Within r2SCAN, NaAu2 (space group P63/mmc) is found to have a volume of 20.3 Å³ per atom. Experiment gives NaAu2 (Fd-3m) a volume of 20.16 Å³/atom (diffraction). Within r2SCAN+rVV10, Cu2AlBS4 (space group P2221, No. 17) (spin-unpolarized) is found to have a volume of 16.0 Å³ per atom. Within r2SCAN, Ag2ZrF8 (space group C2/m, No. 12) is found to have a volume of 17.5 Å³ per atom. BaLaAgCuO4 (space group P4mm) was studied in r2SCAN, where its volume equals 16.4 Å³ per atom. RhSn4 (space group I41/amd, No. 141) was studied in r2SCAN, where its volume equals 24.4 Å³ per atom. Within r2SCAN, Gd2BeO4 (space group Pnma, No. 62) is found to have a volume of 13.5 Å³ per atom. CsRhF7 (space group C2/m, No. 12) was studied in r2SCAN, where its volume equals 17.9 Å³ per atom. SmMgAu2 (space group Fm-3m, No. 225) was studied in PBE, where its volume equals 21.8 Å³ per atom.